Simulation summary

| Formula | Space group | System | Method | Remark | Result | experimental value |
|---|---|---|---|---|---|---|
| S$_{8}$SnTiZr$_{2}$ | C2/c | - | DFT (PBEsol) | doubtful: it includes the strain energy of another functional's geometry | energy relative to the C2/m order with 67% unlike pairs -2.893 meV/atom | - |
| MnO$_{6}$Sr$_{2}$Ti | P4/mmm | at 12 GPa | DFT (PBEsol) | not the ground state | net magnetic moment 0.30 μB per atom | - |
| ordered InGa0.5Al0.5S3 | P-6m2 | - | PBEsol+D3(BJ) | - | mean electron effective mass 0.09 electron masses | - |
| NTi | - | -0.8% uniaxial strain along [111] | DFT (PBEsol) | - | calculated band gap 0.00 eV | unstrained NTi (rock-salt (B1), Fm-3m): band gap = 0 eV (a metal, no gap) |
| PdSe | P4$_{2}$/m | +1% uniaxial strain along [100] | DFT (PBEsol) | - | calculated band gap 0.00 eV | unstrained PdSe (P42/m): band gap = 0.2 eV (thermal gap) |
| Al$_{2}$BiO$_{6}$Ti | R3 | +4.5% shear strain between [11-20] and [1-100] | RPBE | - | net magnetic moment 0.10 μB per atom | - |
| HfNbS$_{4}$ | P2/m | at 1 GPa | PBE+D3(BJ) | - | lattice constant a 5.649 Å; lattice constant b 3.426 Å; lattice constant c 5.969 Å; density 5.745 g/cm³; mean distance to the nearest neighbour 2.479 Å; mean distance from the Hf site to its 6 nearest neighbours 2.515 Å | - |
| Li2TaNbO6 | R-3 | +3% biaxial strain in the (0001) plane, other dimensions held | DFT (r2SCAN) | - | calculated band gap 3.01 eV | - |
| ordered Mg$_{0.5}$Zn$_{0.5}$Se | Cm | +1.6% biaxial strain in the (100) plane | DFT (r2SCAN) | - | calculated smallest direct gap 2.433 eV | - |
| ordered W$_{0.5}$Mo$_{0.5}$Se$_{2}$ | P$\bar{6}$m2 | +0.8% biaxial strain in the (0001) plane | PBE+D3(BJ) | doubtful | mean electronic relative permittivity 13.79; long-wavelength refractive index (mean over directions) 3.713 | - |
| AuCu$_{2}$PtZn$_{4}$ | Pmmm | - | WC | doubtful: it includes the strain energy of another functional's geometry | formation energy -0.23 eV per atom | - |
| GeO$_{4}$Zr | Cmmm | - | DFT (PBEsol) | without LO-TO splitting | highest zone-center phonon frequency 781 cm⁻¹ | GeO4Zr (I41/a): highest zone-centre phonon = 802 cm⁻¹ (powder, Raman spectroscopy) |
| GeMgN$_{4}$Sn$_{2}$ | I$\bar{4}$ | - | DFT (r2SCAN) | - | density of states within about 0.2 eV of the Fermi level 0.102 states/eV per atom | - |
| cubic ZrO2 | Fm-3m | - | rigid-ion Morse (force field) | - | volume 11.0 Å³ per atom | volume = 10.99 Å³/atom (diffraction) |
| BaO$_{6}$SrTi$_{2}$ | P4mm | +1.6% uniaxial strain along [110], other dimensions held | DFT (PBEsol) | doubtful | longest distance from Sr to its first shell of neighbours 2.828 Å | - |
| HgS | P6$_{3}$mc | - | DFT (PBE) | - | density 7.149 g/cm³; mean distance to the nearest neighbour 2.597 Å; lattice constant a 4.244 Å; lattice constant c 13.86 Å; mean distance from the Hg site to its 4 nearest neighbours 2.599 Å | HgS (cinnabar, P3121): density = 8 g/cm³ |